Simulation summary

1. monoclinic C22Br14 (space group C2/m, monoclinic): rVV10 (remark: without LO-TO splitting) ω_max(Γ) 2187 cm⁻¹
2. rhombohedral HgAl4P4Te (space group R3m, rhombohedral): MACE-MPA-0 (machine-learned potential) (remark: without LO-TO splitting) ω_max(Γ) 427 cm⁻¹
3. tetragonal Hf4Fe3Pt (space group P4/mmm, tetragonal): PBEsol (remark: without LO-TO splitting) ω_max(Γ) 235 cm⁻¹
4. tetragonal CrIr2Ni9 (space group P4/mmm, tetragonal): HSE06 (remark: doubtful; without LO-TO splitting) ω_max(Γ) 307 cm⁻¹
5. Mo2RhNi (space group Pmmn): MACE-MPA-0 (machine-learned potential) (remark: without LO-TO splitting) ω_max(Γ) 210 cm⁻¹
6. Pd3Cu2AgIn2 (space group R3m): SevenNet-0 (machine-learned potential) (remark: without LO-TO splitting) ω_max(Γ) 160 cm⁻¹
7. monoclinic CsSiH (space group P21/m, monoclinic): PBEsol (remark: without LO-TO splitting) ω_max(Γ) 1846 cm⁻¹
8. orthorhombic Hf2Au2Al3Ga (space group Fmmm, orthorhombic): PET-MAD-S 1.6 (machine-learned potential) (remark: without LO-TO splitting) ω_max(Γ) 325 cm⁻¹
9. tetragonal CuZnHgBS4 (space group I-4, tetragonal): PET-OMAD-S (machine-learned potential) (remark: without LO-TO splitting) ω_max(Γ) 639 cm⁻¹
10. orthorhombic C13H9NSe (space group P212121, orthorhombic): HSE06+D3(BJ) (remark: without LO-TO splitting) ω_max(Γ) 3236 cm⁻¹
11. tetragonal CHN, 2 GPa: r2SCAN+D3(BJ) (remark: without LO-TO splitting) ω_max(Γ) 3188 cm⁻¹
12. TiMnRhGe (space group F-43m): PET-OMat-S+D3(BJ) (machine-learned potential) (remark: without LO-TO splitting) ω_max(Γ) 268 cm⁻¹
13. VWMoMn (space group P42/mmc): MACE-MPA-0 (machine-learned potential) (remark: without LO-TO splitting) ω_max(Γ) 275 cm⁻¹
14. hexagonal indium arsenide (InAs) (space group P63mc, hexagonal), using the InSb cell parameters: PET-OMat-S+D3(BJ) (machine-learned potential) (remark: without LO-TO splitting) ω_max(Γ) 157 cm⁻¹ [lab value: unstrained InAs (F-43m): highest zone-centre phonon = 215 cm⁻¹ (polycrystal, far-infrared reflectivity)]
15. tetragonal Sc5Rh4Cu (space group P4/mmm, tetragonal): SevenNet-0 (machine-learned potential) (remark: without LO-TO splitting) ω_max(Γ) 238 cm⁻¹
16. tetragonal Pd8In (space group I4/mmm, tetragonal): PET-OMat-S (machine-learned potential) (remark: without LO-TO splitting) ω_max(Γ) 179 cm⁻¹